[r2SCANh] cubic Sr2HfZrO6 (Fm-3m): volume = 14 Å³ per atom
[HSE] orthorhombic Hg2S (Cmcm): calculated least direct gap = 1.65 eV
[r2SCAN+rVV10] trigonal PtAuAl3 (P3m1), wavelength: 633, thickness: 10: chroma C* = 3, share of sunlight that a flat surface absorbs = 48 %, share of daylight that a film 10 nm thick passes = 21 %, width of the hyperbolic range of photon energy = 0.00 eV
[r²SCAN] sulvanite-type copper niobium selenide: energy to give off solid Se = 0.91 eV per Se atom, mass that the first step gives off as Se = 31.6 %
[r²SCAN] rhombohedral K3Cr4S8 (R-3m): net moment = 0.7 μB per atom
[r²SCAN] Li9Zr2N6 (C2): largest atomic moment = 0.25 μB, magnetisation = 0.06 T, size of the spin polarisation at Fermi level = 94 %, lead of parallel spins over the best other order = 6 meV per magnetic atom
[r2SCAN+rVV10] monoclinic Ta2Te3 (C2/m), non-spin-polarized: volume = 26 Å³ per atom [experiment: Ta2Te3 (C2/m): volume 25.83 Å³/atom (diffraction)]
[r2SCAN+U] monoclinic cobalt(III) oxide (Co2O3) (C2/m): density = 5.66 g/cm³ [experiment: Co2O3 (phase not stated): density 5.18 g/cm³ (288 to 298 K)]
[GGA-PBE] TaSi2N4 (P-6m2): energy of formation = -1.0 eV per atom
[DD-r2SCANH with spin-orbit coupling] BaP2N4 (I-4m2): excess of the least direct gap over the band gap by DD-r2SCANH = 0.00 eV
[r2SCAN+rVV10] cubic CsRbPbI6 (F-43m): volume = 44 Å³ per atom
[PBEsol+DMFT at 600 K, paramagnetic] orthorhombic SrMnO2 (Cmcm), double counting: following, kelvin: 600: gap of the paramagnet by DMFT = 1.0 eV, paramagnet's largest lasting local moment along one axis by DMFT = 4.7 μB, largest instantaneous local moment along one axis by DMFT = 4.74 μB
[r2SCAN+U] monoclinic K3TiF6 (P21/c) (remark: the magnetic order is undecided): net moment = 0.1 μB per atom
[GGA-PBE] cubic Ti3Rh (Fm-3m): largest atomic moment = 0.99 μB, magnetisation = 0.00 T, size of the spin polarisation at Fermi level = 0.0 %, lead of parallel spins over the best other order = -42 meV per magnetic atom
[HSE] tetragonal Ba2PdO2 (I4/mmm): volume = 20 Å³ per atom
[r²SCAN] cubic Na2InBi (Fm-3m): net moment = 0.0 μB per atom
[GGA-PBE] cubic MgNi4In (F-43m), element: H: mean binding energy of the H that fills it = 0.09 eV
[GGA-PBE] rhombohedral lead molybdenum sulfide (PbMo6S8) (R-3): volume = 19 Å³ per atom [experiment: volume 18.63 Å³/atom (diffraction)]
[GGA-PBE] hexagonal zirconium carbide (ZrC) (P63/mmc): energy of formation = -0.3 eV per atom [experiment: ZrC (cubic, Fm-3m): formation enthalpy -197 kJ/mol, or -1.02 eV/atom]
[HSE] triclinic MgPuO2(OH)4·2H2O (P-1): volume = 8 Å³ per atom
[r²SCAN] rhombohedral lanthanum magnesium titanate (La2MgTiO6) (R-3): calculated band gap = 3.7 eV
[r²SCAN] Fe2AlB2 (P4/mbm): largest atomic moment = 1.56 μB, magnetisation = 0.79 T, size of the spin polarisation at Fermi level = 85 % [experiment: Fe2AlB2 (Cmmm): net moment 0.48 μB/atom (at 2 K, by magnetometry, on a single crystal); Fe2AlB2 (orthorhombic Fe2AlB2 type, Cmmm): ordered moment 1 μB (powder, for Fe, magnetometry)]
[r²SCAN] rhombohedral SrMg4S5 (R-3m): net moment = 0.0 μB per atom
[r2SCAN+U] SrCaMn2O6 (P21/m): energy of formation = -2.5 eV per atom